{"formula": "Ga2 In1 Sb3", "sg": "P63mc", "xc": "PET-OMat-S (machine-learned potential)", "mean atomic volume [Å³ per atom]": 32.2}
{"formula": "CdZnTe2", "sg": "R3m", "xc": "GGA-PBEsol", "mean atomic volume [Å³ per atom]": 31.0}
{"formula": "ordered Hg0.5Zn0.5Br2", "case": "2D sheet", "xc": "GGA-PBE", "electron affinity χ [eV]": 4.63}
{"formula": "WSTe", "sg": "P-6m2", "case": "+1% uniaxial strain along [1-100]", "xc": "PBE+D3(BJ)", "length of lattice vector a [Å]": 3.330, "unit-cell parameter c [Å]": 12.93, "calculated density [g/cm^3]": 9.250, "average nearest-neighbour interatomic distance [Å]": 2.569, "minimum first-shell distance around Te [Å]": 2.696, "first-shell Te bond distance (max.) [Å]": 2.702}
{"formula": "TiTaSiGe", "sg": "Pmm2", "xc": "GGA-PBE", "density of states within about 0.2 eV of the Fermi energy [states/eV per atom]": 0.486}
{"formula": "Co3 Nb2 O8", "sg": "C2/c", "xc": "PBE+U", "mean atomic volume [Å³ per atom]": 12.8}
{"formula": "Al3 Cu2 Pt1", "sg": "Fmm2", "xc": "r²SCAN", "density of states within about 0.2 eV of the Fermi energy [states/eV per atom]": 0.330}
{"formula": "Sc2ReO5", "sg": "P4/n", "xc": "r2SCAN+D3(BJ)", "ΔH_f [eV per atom]": -2.92}
{"formula": "cubic perovskite RbZnF3", "sg": "Pm-3m", "xc": "SevenNet-l3i5 (machine-learned potential)", "mean atomic volume [Å³ per atom]": 14.7, "observed": "RbZnF3 (P63/mmc): volume 14.50 Å³/atom (diffraction)"}
{"formula": "cubic perovskite SrZrO3", "xc": "r²SCAN", "calculated direct gap E_g,dir [eV]": 4.241}
{"formula": "TiCoMoAl", "sg": "F-43m", "xc": "LDA (VWN)", "density of states within about 0.2 eV of the Fermi energy [states/eV per atom]": 1.360, "degree of spin polarisation around E_F [%]": -6.40, "max. atomic spin moment m_s [μB]": 1.145}
{"formula": "Hg4 S1 Se1 Te2", "sg": "R3m", "xc": "MACE-MPA-0 (machine-learned potential)", "G_H [GPa]": 14.42, "Young's modulus (Voigt–Reuss–Hill average) [GPa]": 38.45, "C11 [GPa]": 62.24, "C12 [GPa]": 29.34, "C13 [GPa]": 23.28, "C33 [GPa]": 68.86}
{"formula": "ZrTi3N4", "sg": "Pm-3m", "case": "-1% uniaxial strain along [001]", "xc": "r²SCAN", "density of states within about 0.2 eV of the Fermi energy [states/eV per atom]": 0.404}
{"formula": "ordered In0.4Ga0.6P", "sg": "C2", "xc": "GFN1-xTB (tight binding)", "compression modulus [GPa]": 72}
{"formula": "C5 Mo2 Ta1 W2", "sg": "P3m1", "xc": "GGA-PBEsol", "density of states within about 0.2 eV of the Fermi energy [states/eV per atom]": 0.291}
{"formula": "As1 O5 V1", "sg": "P-1", "xc": "GLLB-SC", "remark": "doubtful", "electron effective mass m* [m0]": 7.01}
{"formula": "NaCl-type NaBr", "case": "+2.4% biaxial strain parallel to (001), zero out-of-plane strain", "xc": "r2SCAN+rVV10", "calculated band gap [eV]": 4.89, "observed": "unstrained NaBr (rock-salt, Fm-3m): band gap 7.5 eV (approximate)"}
{"formula": "Al1 Ca1 Hf1 O6 Sr1", "sg": "F-43m", "case": "-3% isotropic strain within the (001) plane", "xc": "GGA-PBE", "density of states within about 0.2 eV of the Fermi energy [states/eV per atom]": 0.443, "strain energy E_s [meV/atom]": 24.73, "⟨σ_∥⟩ (tension positive) [GPa]": -11.11}
{"formula": "Fe1 S3 Se1 W1", "sg": "P3m1", "case": "0.5 GPa", "xc": "rev-vdW-DF2", "density of states within about 0.2 eV of the Fermi energy [states/eV per atom]": 0.511, "degree of spin polarisation around E_F [%]": -43.94, "max. atomic spin moment m_s [μB]": 1.516}
{"formula": "Cs1 K1 Se1", "sg": "F-43m", "xc": "LDA+SOC", "calculated band gap [eV]": 1.57}
{"formula": "Hf1 O6 Sr2 Zr1", "sg": "Pmm2", "xc": "GGA-PBEsol", "mean atomic volume [Å³ per atom]": 14.0}
{"formula": "2H-SiC", "sg": "P63mc", "case": "+1% biaxial strain in the (11-20) plane", "xc": "GFN1-xTB (tight binding)", "mean atomic volume [Å³ per atom]": 11.5, "observed": "unstrained SiC (P63mc): volume 10.34 Å³/atom (diffraction)"}
{"formula": "C1 N4 Nb2 Ti3", "sg": "R3m", "case": "ε_[0001] = -2%, uniaxial", "xc": "GGA-PBEsol", "density of states within about 0.2 eV of the Fermi energy [states/eV per atom]": 0.391, "strain energy E_s [meV/atom]": 4.742, "uniaxial stress σ (positive in tension) [GPa]": -6.958}
{"formula": "Al1 Hf4 N3", "sg": "P63/mmc", "xc": "GGA-PBE", "length of lattice vector a [Å]": 3.196, "unit-cell parameter c [Å]": 24.82, "calculated density [g/cm^3]": 11.84, "average nearest-neighbour interatomic distance [Å]": 2.334, "minimum first-shell distance around Al [Å]": 2.948, "first-shell Al bond distance (max.) [Å]": 3.196}
{"formula": "Cd1 Ga4 O8 Zn1", "sg": "F-43m", "case": "+2.4% strain along the [110] axis, no transverse cell relaxation", "xc": "GGA-PBE", "remark": "doubtful", "hole effective mass m_h* harmonically averaged over directions [m0]": 1.957}
{"formula": "Cd3 Pb1 S4", "sg": "Cmmm", "xc": "PET-OMat-S (machine-learned potential)", "mean atomic volume [Å³ per atom]": 22.4}
{"formula": "wurtzite CdTe", "sg": "P63mc", "xc": "GGA-PBE", "G_H [GPa]": 13.40, "Young's modulus (Voigt–Reuss–Hill average) [GPa]": 35.73, "C11 [GPa]": 54.62, "C12 [GPa]": 28.78, "C13 [GPa]": 22.65, "observed": "CdTe (F-43m): shear modulus 14.2 GPa, Young's modulus 36.5 GPa (polycrystal, 298 K, hot-pressed Irtran)"}
{"formula": "Cr1 S8 Sn2 W1", "case": "2D sheet", "xc": "optB86b-vdW", "remark": "doubtful: the average over energy may be far from the value at the Fermi level itself, and can even change the other way", "density of states within about 0.2 eV of the Fermi energy [states/eV per atom]": 0.401}
{"formula": "WMo3S8", "sg": "Imm2", "xc": "vdW-DF-cx", "hole effective mass m_h* harmonically averaged over directions [m0]": 0.671}
{"formula": "B1 PbTe", "xc": "RPBE", "mean atomic volume [Å³ per atom]": 36.8, "observed": "volume 33.36 Å³/atom (120 K, diffraction)"}
{"formula": "ordered Al0.75Ga0.25Te", "sg": "I422", "xc": "GGA-PBEsol", "length of lattice vector a [Å]": 7.986, "unit-cell parameter c [Å]": 6.577, "calculated density [g/cm^3]": 5.235, "average nearest-neighbour interatomic distance [Å]": 2.805, "minimum first-shell distance around Al [Å]": 2.644, "first-shell Al bond distance (max.) [Å]": 3.353}
{"formula": "O1 Sn1", "case": "2D sheet, uniaxial strain of +4% in the sheet plane, transverse to the shortest primitive vector, no Poisson relaxation", "xc": "WC", "hole effective mass m_h* harmonically averaged over directions [m0]": 1.008, "strain energy E_s [meV/atom]": 0.467, "uniaxial membrane stress (negative in compression) [N/m]": 0.193}